BIBO (BiBO) was studied in HSE, where its calculated smallest direct gap equals 5.81 eV, its calculated electronic band gap Eg with SOC included equals 4.94 eV, its D_calc equals 4.73 g/cc and its signed distance to the hull of all other phases (positive above) equals -3 meV/atom. In experiments on BiB3O6 (C2), the band gap is 4.55 eV (single crystal) and the density is 5.033 g/cm³ (α, single crystal).
Within r²SCAN+rVV10, Ag1 Cl6 Rb2 Sb1 [No. 225] is found to have a calculated smallest direct gap of 2.65 eV.
Within PBE0, calcium magnesium titanium oxide (CaMgTi₂O₆) [No. 146] is found to have a calculated smallest direct gap of 5.83 eV and a D_calc of 3.92 g/cc.
Bi2 I1 Nd1 O4 [No. 123] was studied in r²SCAN (remark: 4f levels left out), where its calculated smallest direct gap equals 2.05 eV.